DFT results

We ran hybrid DFT (HSE06) on tetragonal La₂P (No. 141) and found that its second-order elastic constant C33 is 62.59 GPa, its second-order elastic constant C44 is 20.31 GPa, its Poisson's ratio (Voigt–Reuss–Hill average) is 0.239, its polycrystalline longitudinal elastic wave velocity v_l is 4.007 km/s, its v_t (polycrystal) is 2.348 km/s and its Debye temperature from elastic constants is 239.0 K.
When cubic AuIn₂Pd (No. 225) is calculated with DFT (r2SCAN) (remark: without LO-TO splitting), the highest optical phonon frequency at Γ is 125 cm-1.
We ran hybrid DFT (HSE06) on trigonal Bi₂Se₆Sn₃ (No. 162) and found that its average DOS within approximately ±0.4 eV of the Fermi level is 0.075 states/eV per atom and its largest normal-mode wavenumber at the simulation cell's Brillouin-zone center is 155.5 cm-1.
When TlNaCu2Se2 (P-3m1) is calculated with DFT-LDA (remark: doubtful: it includes the strain energy of another functional's geometry), the E_form is -0.38 eV per atom.
We ran PET-OMat-S (machine-learned potential) on monoclinic Ge₂S₅SbSc (No. 8) and found that its largest normal-mode wavenumber at the simulation cell's Brillouin-zone center is 293.4 cm-1.
When orthorhombic barium indate (No. 46) (+2% biaxial strain in the (001) plane) is calculated with DFT (PBEsol), the cell volume per atom is 17.2 A^3/atom. As measured, unstrained Ba2In2O5 (Ima2) has a volume of 16.97 Å³/atom (diffraction).
When trigonal S₄Te₂Zr₃ (No. 164) is calculated with rVV10, the average DOS within approximately ±0.2 eV of the Fermi level is 0.277 states/eV per atom.
We ran DFT (PBEsol) on monoclinic Al₃InS₄Se₂ (No. 8) and found that its arithmetic mean of the Voigt and Reuss shear moduli is 16.20 GPa, its modulus of elasticity (Hill average) is 40.11 GPa, its largest normal-mode wavenumber at the simulation cell's Brillouin-zone center is 477.5 cm-1, its mixing enthalpy with respect to I41md In₂S₂Se and I41md Al₂S₂Se is -2.514 meV/atom, its Poisson's ratio (Voigt–Reuss–Hill average) is 0.238 and its polycrystalline longitudinal elastic wave velocity v_l is 3.874 km/s.
We ran r2SCAN+D3(BJ) on monoclinic BrI₃Sn (No. 4) (at 2 GPa) (remark: doubtful) and found that its min. optical phonon freq. at Γ (imag. as negative) is 16.39 cm-1.
We ran DFT (PBEsol) on tetragonal Al₃GdSn (No. 107) (on the lattice of GdGaAl3) and found that its magnetic moment per atom is 1.38 μB per atom.
We ran DFT (r2SCAN) on tetragonal AuRu₂Y₃ (No. 123) (+1.5% uniaxial strain along [100]) and found that its min. optical phonon freq. at Γ (imag. as negative) is 59.60 cm-1.
We ran LDA (VWN) on monoclinic Mo₂S₂SeTe (No. 8) and found that its m_h* (harmonic average over directions) is 0.945 m_e.
We ran B3LYP on cubic H₆K₂MgZn (No. 225) and found that its calculated VBM–CBM gap is 1.96 eV.
We ran DFT (r2SCAN) on orthorhombic S₃SeZn₄ (No. 25) and found that its E_form is -0.95 eV per atom.
We ran B1WC on rhombohedral magnesium telluride (No. 166) and found that its calculated direct band gap is 2.960 eV. Experimentally, MgTe (F-43m) has a band gap of 3.5 eV (quoted in the Experimental column of Table 1).
We ran rigid-ion Morse (force field) on orthorhombic tin dioxide (No. 61) (+1.5% biaxial strain in the (001) plane) (remark: doubtful: this method may have relaxed the cell to another structure than the given one; without LO-TO splitting) and found that its highest optical phonon frequency at Γ is 812 cm-1. Experimentally, unstrained SnO2 (rutile, P42/mnm) has a highest zone-centre phonon of 779.2 cm⁻¹ (powder, Raman).